Computed values

Compound & Space group & Functional & Remark & Cell volume per atom [Å^3/atom] & experiment \\
\hline
ordered BaMgAuSi₁.₅Ge₀.₅ & C2, No. 5 & r2SCAN & - & 22.3 & - \\
Sr₄Ca₂Pt₃Li₃ & P1, No. 1 & PET-OMat-S (machine-learned potential) & - & 31.2 & - \\
BaLaF5 & P4/mmm & SevenNet-l3i5 (machine-learned potential) & - & 16.2 & - \\
Au₄Cu₅Zn & C2/m, No. 12 & PET-OMat-S (machine-learned potential) & - & 14.6 & - \\
LiBiS & P2₁/m, No. 11 & PET-OMAD-S+D3(BJ) (machine-learned potential) & - & 22.2 & - \\
RuInPb & Imma & PBEsol & - & 22.1 & - \\
HgIn2PbICl3 & Cm & r2SCAN & - & 32.1 & - \\
Cs₂Ag₂TiTe₄ & P2, No. 3 & PBEsol & - & 34.5 & - \\
CrPdAgAu & Pmmm, No. 47 & SevenNet-l3i5 (machine-learned potential) & - & 16.9 & - \\
Cr₂InCl₆ & P3̄1m, No. 162 & PET-OMat-S (machine-learned potential) & - & 27.3 & - \\
ordered Cd₀.₈Zn₀.₂S₀.₈Te₀.₂ & Imm2, No. 44 & PET-OMat-S (machine-learned potential) & - & 26.7 & - \\
Mg₆STe₄Se & C2, No. 5 & r2SCAN & - & 23.9 & - \\
Ag₂V₃S₆Te & P6̄2m, No. 189 & PBEsol & - & 16.9 & volume = 17.74 Å³/atom (293 K, diffraction) \\
MgPd₅AlGa & Fmm2, No. 42 & r2SCAN & - & 14.8 & - \\
PdAl₃ & Pnma, No. 62 & MEAM (force field) & doubtful: it relaxed to a cell whose proportions differ from the given one's by over 8% & 15.3 & - \\
Ga4PAs2Sb & I-4 & GFN1-xTB (tight binding) & - & 24.7 & - \\
Sr₂PtAuAl₁₂ & I4/mmm, No. 139 & PBEsol & - & 19.9 & - \\
V₃PtN & C2/m, No. 12 & PET-OMAD-S (machine-learned potential) & - & 11.7 & - \\
SrSnO3 & Imma & PBEsol & - & 13.3 & SrSnO3 (Pnma): volume = 13.13 Å³/atom (diffraction) \\
Sc2IrRhPt2Zn2 & P-4m2 & r2SCAN & - & 15.3 & - \\
HgPb₂Br₄ & C2/m, No. 12 & PBEsol & - & 36.7 & - \\
Zr₂TaSe₅Te & Cm, No. 8 & r2SCAN+D3(BJ) & - & 25.2 & - \\
ordered Ir₂Mg₀.₅Zn₀.₅Al & I4/mmm, No. 139 & MACE-MPA-0 (machine-learned potential) & - & 14.0 & - \\
CaNiSi2 & P63/mmc & r2SCAN & - & 17.2 & - \\
Ga₃Al₃Sb₂PAs₃ & Cm, No. 8 & PET-OMAD-S (machine-learned potential) & - & 24.1 & - \\
ordered Na₀.₅Li₀.₅O & Cm, No. 8 & HSE06 & - & 10.3 & - \\
LiBC & P-6m2 & PET-OMAD-S (machine-learned potential) & - & 7.5 & - \\
full-Heusler ZrNi₂Ga & - & PET-MAD-S 1.6 (machine-learned potential) & - & 13.9 & volume = 14.21 Å³/atom (diffraction) \\
Rb₂ZrBr₆ & Fm3̄m, No. 225 & r2SCAN & - & 34.6 & - \\
BaMg₂Te₃ & Immm, No. 71 & PBEsol & - & 32.2 & - \\
Cu₂GaBSeS₃ & Cc, No. 9 & r2SCAN & - & 17.1 & - \\
Ba₂Sr₂Zn & I4/mmm, No. 139 & PET-OMAD-S (machine-learned potential) & - & 45.0 & - \\